Simulation summary

With HSE, we obtain for a chlorine-for-fluorine substitution (site 1 of 6) in MgScAg$_{2}$F$_{7}$ in Imm2 (1-in-28 replacement) a calculated widest band gap in the vicinity of the Fermi level of 3.859 eV and a calculated E$_{gap}$ (HOMO-LUMO) of 3.859 eV.

With r²SCAN, we obtain for an ultrathin sheet of Hf$_{2}$SnS$_{5}$Se a calculated widest band gap in the vicinity of the Fermi level of 1.142 eV and a calculated E$_{gap}$ (HOMO-LUMO) of 1.142 eV.

With HSE, we obtain for MgCu2SiSe4 in I-42m a calculated widest band gap in the vicinity of the Fermi level of 2.031 eV and a calculated E$_{gap}$ (HOMO-LUMO) of 2.031 eV.

With GGA-PBEsol, we obtain for La substituting for Ca in Cs2Ca2PAs in P4mm (1 in 8) a calculated widest band gap in the vicinity of the Fermi level of 1.390 eV and a calculated E$_{gap}$ (HOMO-LUMO) of 0.000 eV.

With DD-RSH-CAM, we obtain for rhombohedral BTO a calculated widest band gap in the vicinity of the Fermi level of 5.261 eV and a calculated E$_{gap}$ (HOMO-LUMO) of 5.261 eV. Experiment gives BaTiO3 (perovskite) a band gap of 3.2 eV (approximate, undoped).

With HSE, we obtain for As substituting for S in Mg4STe3 in Pmn21 (1 in 4) a calculated widest band gap in the vicinity of the Fermi level of 2.030 eV, a calculated E$_{gap}$ (HOMO-LUMO) of 1.028 eV, a total magnetization of the cell of 1 Bohr magnetons and a largest on-site spin moment of 0.319 Bohr magnetons.

Calculations on Mg3Cd3S2Se4 in Cm with WC yield a calculated widest band gap in the vicinity of the Fermi level of 1.472 eV and a calculated E$_{gap}$ (HOMO-LUMO) of 1.472 eV.

Calculations on a selenium-for-oxygen substitution (site 1 of 3) in K$_{4}$V$_{2}$O$_{7}$ (potassium pyrovanadate) in C2/m (14.3% Se doping) with HISS yield a calculated widest band gap in the vicinity of the Fermi level of 4.278 eV and a calculated E$_{gap}$ (HOMO-LUMO) of 4.278 eV.

Calculations on Ga substituting for In in InPS2Se2 in P1 (1 in 6) with DD-r2SCANH yield a calculated widest band gap in the vicinity of the Fermi level of 3.358 eV and a calculated E$_{gap}$ (HOMO-LUMO) of 3.358 eV.

With HISS, we obtain for TeSe$_{2}$ in C2 a calculated widest band gap in the vicinity of the Fermi level of 1.520 eV and a calculated E$_{gap}$ (HOMO-LUMO) of 1.520 eV.

Calculations on a rhodium-for-cobalt substitution in AgCoF$_{4}$ in P2/m (1-in-4 replacement) with HSE (remark: doubtful) yield a calculated widest band gap in the vicinity of the Fermi level of 1.490 eV.

Calculations on a cadmium-for-copper substitution (site 2 of 2) in wurtz-kesterite copper zinc silicon sulfide (1-in-8 replacement) with HSE yield a calculated widest band gap in the vicinity of the Fermi level of 2.658 eV and a calculated E$_{gap}$ (HOMO-LUMO) of 0.000 eV. Experiment gives undoped Cu2ZnSiS4 (α, orthorhombic) a band gap of 3.04 eV.

With r²SCAN, we obtain for an antimony-for-tin substitution in Sr$_{2}$SnO$_{4}$ (strontium orthostannate) in Pbam (1-in-4 replacement) a calculated widest band gap in the vicinity of the Fermi level of 2.518 eV and a calculated E$_{gap}$ (HOMO-LUMO) of 0.000 eV. In experiments on undoped Sr2SnO4 (Cmce), the optical gap is 4.6 eV (roughly, at an unstated temperature, by optical absorption).

Calculations on an arsenic-for-oxygen substitution (site 3 of 3) in BaHfP$_{2}$O$_{8}$ in C2/m (1-in-32 replacement) with r2SCANh yield a calculated widest band gap in the vicinity of the Fermi level of 2.388 eV, a calculated E$_{gap}$ (HOMO-LUMO) of 2.038 eV, a total magnetization of the cell of 1 Bohr magnetons and a largest on-site spin moment of 0.362 Bohr magnetons.

With rev-vdW-DF2, we obtain for Se substituting for S (next to 5 Pb and 1 Sn) in Pb3Sn2S3Te2 in Cm (1 in 9) a calculated widest band gap in the vicinity of the Fermi level of 0.618 eV and a calculated E$_{gap}$ (HOMO-LUMO) of 0.618 eV.

Calculations on a neutral Kr interstitial in LiBr in F-43m (54-atom cell) with DD-RSH-CAM yield a calculated widest band gap in the vicinity of the Fermi level of 7.241 eV and a calculated E$_{gap}$ (HOMO-LUMO) of 7.241 eV. Experiment gives undoped LiBr (rock salt, Fm-3m) a band gap of 7.6 eV (mostly low-temperature values).